Simulation summary

Y3Au2Ga (P4/mmm), +1.5% uniaxial strain along [100] / HSE12s+SOC / average volume per atom: 23.3 Å³/atom
In5N2P2As (R3m), +1.6% biaxial strain in the (0001) plane / PBEsol / average volume per atom: 22.1 Å³/atom
YAgSe2 (Pmm2) / SevenNet-l3i5 (machine-learned potential) / average volume per atom: 24.0 Å³/atom
BaYSe₂F (#123) / PET-MAD-S 1.6+D3(BJ) (machine-learned potential) / average volume per atom: 27.0 Å³/atom
NbRh₅ (#65), biaxial ε∥ = -1.2%, (001) plane / HSE06 / average volume per atom: 13.8 Å³/atom
Nb₂TiSiC₄ (#156) / r2SCAN / average volume per atom: 13.0 Å³/atom
Hf₂SnSSe₅ (#156), uniaxial [11-20] strain of +2.4% / vdW-DF2 / average volume per atom: 28.5 Å³/atom
In2C3 (C2/m) / PBEsol / average volume per atom: 15.5 Å³/atom
Mo₂Ge (#164) / vdW-DF2 / average volume per atom: 16.8 Å³/atom
ScNbO₄ (#30) / r²SCAN+D3(BJ)-ATM / average volume per atom: 11.6 Å³/atom
PbSe (#216) / LDA / average volume per atom: 37.1 Å³/atom [experimental value: PbSe (Fm-3m): volume 28.71 Å³/atom (diffraction)]
Co3Al2B2 (Cmmm) / PBEsol / average volume per atom: 9.5 Å³/atom